| Crystal | Symmetry | System | Theory | Result | expt. |
|---|---|---|---|---|---|
| Ba2SrO3 | Immm, No. 71 | holes | HSE06+SOC | Seebeck coefficient S at T = 600 K and doping concentration 1e+18 cm⁻³ 757 μV/K; Seebeck coefficient S at T = 600 K and doping concentration 1e+19 cm⁻³ 559 μV/K; Seebeck coefficient S at T = 600 K and doping concentration 1e+20 cm⁻³ 361 μV/K; Seebeck coefficient S at T = 600 K and doping concentration 1e+21 cm⁻³ 163 μV/K | - |
| Co2FeGa | P4/mmm, No. 123 | - | DFT-r2SCAN | formation enthalpy -0.20 eV/atom | Co2FeGa (Fm-3m): formation enthalpy = -103 kJ/mol (give or take 0.027, at 298 K, by direct synthesis calorimetry) |